Simulation summary

At the r²SCAN+rVV10 level, Pb3MoO6 (space group R-3, No. 148) shows an effective mass of electrons of 0.51 mₑ.

At the DD-r²SCANH level, ScBiO2I2 (space group P4mm, No. 99) shows a calculated lowest direct bandgap of 3.738 eV.

According to r2SCAN, KRbLaYTe4 (space group P2/m, No. 10) has a volume of 39 Å^3/atom.

At the PBEsol level, ZrNbCO (space group P4/mmm) (on the lattice of ZrNbCN) shows a (ρλ)_ab of 6.044 10⁻¹⁶ Ω m² and an out-of-plane (c-axis) ρλ product of 13.08 10⁻¹⁶ Ω m².

According to HSE06, LaLu2Ga2 (space group I4/mmm, No. 139) has a density of electronic states g(E) within roughly 0.2 eV on either side of the Fermi level of 0.405 states/eV per atom, an arithmetic mean of the Voigt and Reuss shear moduli of 36.77 GPa, a Young's modulus (Voigt–Reuss–Hill average) of 91.31 GPa, an elastic stiffness coefficient c11 of 82.79 GPa, an elastic stiffness coefficient c12 of 49.75 GPa and an elastic stiffness coefficient c13 of 33.33 GPa.

At the r²SCAN+rVV10 level, PdCu7 (space group Fm-3m, No. 225) shows a density of electronic states g(E) within roughly 0.2 eV on either side of the Fermi level of 0.277 states/eV per atom.

According to LDA, Ni5SbTe2 (space group I4/mmm, No. 139) (under 4 GPa) has a density of electronic states g(E) within roughly 0.2 eV on either side of the Fermi level of 0.682 states/eV per atom.

At the HSE06 level, LiCuAl2Se4 (space group I-4, No. 82) shows a calculated VBM–CBM gap of 3.0 eV.

At the MS2 level, Sc2AlHg (space group Fm-3m, No. 225) shows a calculated VBM–CBM gap of 0.0 eV.

According to r²SCAN+SOC, Mn2CSb (space group P63/mmc, No. 194) has a magnetic moment per atom of 1.3 μ_B/atom.

At the HISS level, NaBaAgSnTeS3 (space group P1, No. 1) (remark: doubtful: it includes the strain energy of another functional's geometry) shows an energy relative to the composition-weighted average of NaBaAgSnS4 and NaBaAgSnTe4 in their I-4 forms of 18.91 meV/atom.

According to HSEsol+SOC, Ga2SnTe (space group I-42d, No. 122) has a calculated VBM–CBM gap of 0.5 eV.

According to AM05, TiV2Ru (space group F-43m) has a lowest zone-center optical phonon frequency (negative if imaginary) of 224.6 cm⁻¹.

At the SOGGA level, Ni2B (space group I4/mcm) (at 8 GPa) shows a density of electronic states g(E) within roughly 0.2 eV on either side of the Fermi level of 0.592 states/eV per atom.

At the r²SCAN+D4 level, Cd3Hg2Se5 (space group R3m, No. 160) shows a calculated VBM–CBM gap of 0.2 eV.

At the HSE06 level, Ag2CoAl3 (space group P4/mmm) shows a magnetic moment per atom of 0.2 μ_B/atom.

According to HSE06, Ba3BeN2O (space group P4/mmm, No. 123) has a formation energy of -1.2 eV/atom.

According to HSE06, Ti4CN2 (space group I4/mmm, No. 139) has a formation energy of -1.4 eV/atom.

At the GAM level, aluminum nitride (space group R3m, No. 160) (under 2.5 GPa) shows a volume of 10 Å^3/atom. In experiments on AlN (P63mc) at ambient pressure, the volume is 10.43 Å³/atom (diffraction).

According to LDA, HfPd2 (space group Immm, No. 71) (using the TaPd2 cell parameters) has a density of electronic states g(E) within roughly 0.2 eV on either side of the Fermi level of 0.543 states/eV per atom and an avg. Fermi velocity vF of 4.741 10⁵ m/s.

At the PBEsol level, Cu2CdGeTe2Se2 (space group C2, No. 5) shows a formation energy of -0.2 eV/atom.

According to LDA, Sr2Au3Ge (space group R-3m, No. 166) (+0.75% equibiaxial strain in (0001)) has a density of electronic states g(E) within roughly 0.2 eV on either side of the Fermi level of 0.408 states/eV per atom.

At the evGW0@r²SCAN level, wurtzite ZnTe (space group P63mc) (-1.2% biaxial strain in the (0001) plane) shows a calculated VBM–CBM gap of 2.6 eV. In experiments on ZnTe (P63mc), the band gap is 2.3 eV (nanostructure, micro-photoluminescence of single nanowires at room temperature).

At the DSH level, Ag2HgGeS4 (space group I-42m, No. 121) (-3% biaxial strain in (001), no Poisson relaxation) shows a calculated VBM–CBM gap of 1.8 eV.

According to PBEsol, Sc2YN3 (space group Pmmn, No. 59) has a density of 4.994 g/cm^3, a mean distance to the closest neighbouring atom of 2.264 angstrom, a unit cell dimension a of 3.245 angstrom, a cell length b of 4.629 angstrom, a unit cell dimension c of 9.778 angstrom and an average Y-site bond length (6 nearest neighbors) of 2.362 angstrom.

According to PBEsol+D3(BJ)-ATM+SOC, cubic barium disilicide (+2.4% biaxial strain in (001), no Poisson relaxation) has a calculated VBM–CBM gap of 0.0 eV. In experiments on unstrained BaSi2 (orthorhombic BaSi2 type, Pnma), the band gap is 1.3 eV (300 K, indirect).

At the HSE06 level, MgCu4Al (space group F-43m, No. 216) shows a formation energy of -0.1 eV/atom.

At the LDA level, In2Ga3AlAs6 (space group P-4m2, No. 115) (remark: doubtful: it includes the strain energy of another functional's geometry) shows a formation energy of -0.3 eV/atom.

According to r2SCAN, CdAs2PbO6 (space group R3, No. 146) has an effective mass of electrons of 0.56 mₑ.

At the PBEsol level, CsKBiF6 (space group P3m1, No. 156) shows a unit cell dimension a of 6.348 angstrom, a unit cell dimension c of 4.786 angstrom, a density of 4.920 g/cm^3 and a mean distance to the closest neighbouring atom of 2.312 angstrom.

At the PBEsol level, ZrIrSb (space group F-43m, No. 216) (-2.4% equibiaxial strain in (001)) shows a volume of 20 Å^3/atom.

According to r2SCAN, MgY3C (space group Pm-3m, No. 221) has a formation energy of -0.3 eV/atom.